Calculated properties

## Li₂Ca₅B₂N₆ in P2/m
a learned potential, on a structure that the potential relaxed and DFT didn't results
volume after relaxation with a machine-learning interatomic potential instead of DFT: 13.59 Å³ per atom
E_f (MLIP energy and geometry, not DFT-relaxed): -1.018 eV/atom
MLP-predicted formation energy with respect to competing phases for a structure relaxed by the MLP only, without DFT: 65 meV per atom

## pyrochlore Mn₂In₂O₇, transition: Curie
r2SCAN fit to orders results
mean-field Curie temperature from energy mapping: 148 K
Curie-Weiss temperature from energy mapping: 148 K
magnon bandwidth from energy mapping: 34 meV
spin-wave stiffness D from energy mapping: 50 meV Å²
experiment: Curie-Weiss temperature = 155 K

## SrCaF4 in Pmc21
r²SCAN results
mass density: 4.17 g/cc
cohesive energy Ec: 5.43 eV/atom

## K2FeSbSe4 in P-1
r2SCAN+rVV10 results
maximum local magnetic moment: 3.41 μB
Js: 0.00 T

## Cs₃BP₂ in Immm
r2SCAN+rVV10 results
E_form: -0.57 eV/atom

## HfPtSi in F4̄3m
r²SCAN results
mass density: 11.92 g/cc
cohesive energy Ec: 6.68 eV/atom

## Cs₃NbSn₅ in Cmcm
GGA-PBE results
mass density: 4.73 g/cc
ΔE vs. competing phases: 70 meV per atom
cohesive energy Ec: 2.97 eV/atom
N(EF): 0.50 per eV per atom

## LN-type ZnSnO₃
r²SCAN results
atomic volume: 11.2 Å³ per atom

## Ti₂CSe in P6₃/mmc
GGA-PBE results
E_form: -1.08 eV/atom

## SbSI in I4₁md
r²SCAN results
magnetic moment: 0.00 Bohr magnetons per atom

## cubic Rb₂PtI₆
r²SCAN results
E_form: -0.92 eV/atom

## CaFeO₂Br in C2/m
r2SCAN+rVV10 results
atomic volume: 16.9 Å³ per atom

## CaLa₂Ag₂ in P4/mbm
r²SCAN results
magnetic moment: 0.00 Bohr magnetons per atom

## Ti2Os4GaAs in P4/mmm
r²SCAN results
mass density: 14.71 g/cc
ΔE vs. competing phases: 139 meV per atom
cohesive energy Ec: 6.32 eV/atom
N(EF): 0.07 per eV per atom

## monoclinic Cu₂GeS₃
HSE results
calculated minimum direct band gap: 1.24 eV
experiment: band gap = 1.59 eV (exciton photoluminescence)

## NdSmO₃ in Cmc2₁, compare: mixture
LDA against the same mixture results
LDA decomposition energy (compound minus competing-phase mixture): 14 meV per atom